Simulation summary

Formula  Symmetry  Case  Method  Remark  Result  experimental value
ordered In0.75Ga1.25NAs  P3m1  -  PBE  -  ΔE_f 0.1 eV per atom  -
Ni7CoGe4Si4  Pm  -  r2SCAN  -  min. Si–1NN distance 2.242 Å; longest Si bond length in the first coordination shell 2.730 Å  -
tetragonal TiSrO3  I4/mcm  -  PBEsol  without LO-TO splitting  ω_max(Γ) 819 1/cm  TiSrO3 (cubic perovskite, Pm-3m): highest zone-centre phonon 546 cm⁻¹ (earlier experimental reports)
Ti2ZrN3  C2/m  C2/m order  PET-OMat-S (machine-learned potential)  -  atomic volume 11 Å3/atom  -
PNbS4  I-4  -  PBEsol  -  atomic volume 24 Å3/atom  -
Nb2TaHfN4  P2/m  at 7.5 GPa  revTPSS  -  electronic density of states near the Fermi level (within about 0.2 eV) 0.382 states/eV per atom  -
InGa3Se3S  P3m1  +2.25% biaxial strain in the (0001) plane  PET-OMAD-S+D3(BJ) (machine-learned potential)  -  strain energy E_s 7.665 meV atom⁻¹; direction-averaged in-plane stress σ_ip (positive for tension) 2.283 GPa  -
ZnS  P6422  -  PBE  -  atomic volume 18 Å3/atom  ZnS (10-layer polytype, P63mc): volume 19.76 Å³/atom (diffraction)
L12 InAg3  -  +0.8% biaxial strain in the (111) plane  PBE+D3(BJ)  -  atomic volume 18 Å3/atom  unstrained InAg3 (Pm-3m): volume 17.79 Å³/atom (diffraction)
hexagonal WC  -  -  PBE+rVV10L  -  electronic density of states near the Fermi level (within about 0.2 eV) 0.146 states/eV per atom  -
pyrochlore Mn2Y2O7  -  spins alternating (001) planes  PBE  -  largest on-site spin moment 2.883 Bohr magnetons  -
ordered Si0.25Ge1.75Mo  Pm  -  PET-OMAD-S (machine-learned potential)  -  ΔE_f -0.3 eV per atom  -
AuBr  P42/ncm  +1% uniaxial strain along [100]  LDA  -  strain energy E_s -0.144 meV atom⁻¹; axial stress under uniaxial loading (tensile positive) -0.154 GPa  -
MnCdTe2  R3m  at 1.5 GPa  SCAN  -  largest on-site spin moment 4.393 Bohr magnetons  -
ordered MoSe1.5Te0.5  -  nanosheet  HSE06  doubtful  ionization potential 5.4 eV  -
Cu2Cl3  R-3c  -  LDA  -  density 4.574 g/cm^3; average nearest-neighbor distance 2.365 Å; lattice parameter a 5.984 Å; lattice parameter c 16.40 Å; mean bond length between the Cu site and its 6 nearest neighbours 2.408 Å  -
YSc2BN4  I4/mmm  -  PBE  -  electronic density of states near the Fermi level (within about 0.2 eV) 0.033 states/eV per atom  -
LiSbSe2  Cmme  -  r2SCAN+rVV10  doubtful: it includes the strain energy of another functional's geometry  configurational energy (I41/amd ordering taken as zero) 15.63 meV atom⁻¹  -
MgPbO2  -  sheet, +1.5% biaxial strain in its plane  PBE0@PBE  doubtful  electron affinity χ 1.3 eV  -
Al6TaTi  C2/m  -  PET-OMat-S (machine-learned potential)  -  bulk modulus B 118 GPa  -
ordered Sn0.5Si2Ge1.5C  Cm  -  PBE  -  lattice parameter a 12.38 Å; unit-cell parameter b 3.588 Å; lattice parameter c 8.972 Å; density 4.510 g/cm^3; average nearest-neighbor distance 2.104 Å; lattice angle β of the conventional cell 119.1 degrees  -
Ga2YBN4  P3m1  -  r2SCAN  -  density 5.286 g/cm^3; average nearest-neighbor distance 1.839 Å; lattice parameter a 3.197 Å; lattice parameter c 10.47 Å; mean bond length between the Y site and its 4 nearest neighbours 2.150 Å  -
Ti2V2Si3Pd  Pm  +2% uniaxial strain along [001], other dimensions held  MACE-MPA-0 (machine-learned potential)  -  strain energy E_s 2.941 meV atom⁻¹; axial stress under uniaxial loading (tensile positive) 3.158 GPa  -
W2Ni  Fm-3m  -  r2SCAN  -  electronic density of states near the Fermi level (within about 0.2 eV) 1.155 states/eV per atom; avg. Fermi velocity v_F 4.057 10⁵ m/s  -